DFT results

[PBEsol] trigonal Ag3PO4 (trisilver phosphate) in #164, uniaxial strain ε = +1% along [11-20] (remark: without LO-TO splitting): highest-frequency Γ mode without LO–TO splitting = 970 cm-1
[MACE-MPA-0 (machine-learned potential)] Heusler ZrRu2Sn, biaxially strained by +1% in the (001) plane, cell otherwise fixed (remark: without LO-TO splitting): highest-frequency Γ mode without LO–TO splitting = 205 cm-1
[r²SCAN] BaAg2Sb4 in Fddd (remark: doubtful: it relaxed to a cell whose proportions differ from the given one's by over 8%; without LO-TO splitting): highest-frequency Γ mode without LO–TO splitting = 191 cm-1
[r²SCAN] BaHfN2 in P4/nmm (remark: without LO-TO splitting): highest-frequency Γ mode without LO–TO splitting = 724 cm-1
[PBEsol] orthorhombic GaAl2Bi3 in #44 (remark: without LO-TO splitting): highest-frequency Γ mode without LO–TO splitting = 279 cm-1
[LDA] trigonal SrOs2O6 in #162, (0001) in-plane biaxial strain of +0.5% (remark: without LO-TO splitting): highest-frequency Γ mode without LO–TO splitting = 681 cm-1
[SevenNet-0 (machine-learned potential)] Gd3AlC in Pm-3m, -3.6% biaxial strain in the (001) plane, other dimensions held (remark: without LO-TO splitting): highest-frequency Γ mode without LO–TO splitting = 519 cm-1
[r2SCAN+rVV10] trigonal ZrWS3Te in #156 (remark: without LO-TO splitting): highest-frequency Γ mode without LO–TO splitting = 369 cm-1
[r²SCAN] rhombohedral CdScAsS in #160 (remark: without LO-TO splitting): highest-frequency Γ mode without LO–TO splitting = 337 cm-1
[MACE-MPA-0 (machine-learned potential)] tetragonal CsNa4CuO2Se in #123 (remark: without LO-TO splitting): highest-frequency Γ mode without LO–TO splitting = 634 cm-1
[HISS] tetragonal CaAuZn2Si in #107 (remark: without LO-TO splitting): highest-frequency Γ mode without LO–TO splitting = 340 cm-1
[r²SCAN] YNaSTe in R3m, on the lattice of YInSTe (remark: without LO-TO splitting): highest-frequency Γ mode without LO–TO splitting = 243 cm-1
[PBEsol] hexagonal SrHgO2 in #194, using the CaHgO2 cell parameters (remark: without LO-TO splitting): highest-frequency Γ mode without LO–TO splitting = 807 cm-1
[r²SCAN] orthorhombic Mg2CdSc6Zn3 in #65 (remark: without LO-TO splitting): highest-frequency Γ mode without LO–TO splitting = 266 cm-1
[MACE-MPA-0 (machine-learned potential)] orthorhombic PtNiCuAl3 in #38 (remark: without LO-TO splitting): highest-frequency Γ mode without LO–TO splitting = 336 cm-1
[r²SCAN] NiAgIn4 in P4/mmm (remark: without LO-TO splitting): highest-frequency Γ mode without LO–TO splitting = 187 cm-1
[r²SCAN] orthorhombic Al5P2As2Sb in #44, P = 6 GPa (remark: without LO-TO splitting): highest-frequency Γ mode without LO–TO splitting = 465 cm-1
[r²SCAN] geikielite (MgTiO3) in R-3, -1.5% uniaxial strain along [0001] (remark: without LO-TO splitting): highest-frequency Γ mode without LO–TO splitting = 718 cm-1; vs experiment: unstrained MgTiO3 (R-3): highest zone-centre phonon 714 cm⁻¹ (powder, 293 K, Raman spectroscopy)
[PBEsol] ZnCdGeSe4 in I-4 (remark: without LO-TO splitting): highest-frequency Γ mode without LO–TO splitting = 275 cm-1
[HSE06+D3(BJ)] monoclinic BiInSb2S6 in #8, P = 8 GPa (remark: without LO-TO splitting): highest-frequency Γ mode without LO–TO splitting = 337 cm-1
[PBEsol] CaO2 in Immm (remark: without LO-TO splitting): highest-frequency Γ mode without LO–TO splitting = 908 cm-1
[r²SCAN] SrPb2Br5Cl in Cm, on the lattice of CaPb2Br5Cl (remark: without LO-TO splitting): highest-frequency Γ mode without LO–TO splitting = 205 cm-1
[rVV10] rhombohedral Ge2STe in #160, P = 2 GPa (remark: without LO-TO splitting): highest-frequency Γ mode without LO–TO splitting = 215 cm-1
[r²SCAN] tetragonal InCuHgSiS4 in #82, using the AgCuHgSiS4 cell parameters (remark: without LO-TO splitting): highest-frequency Γ mode without LO–TO splitting = 528 cm-1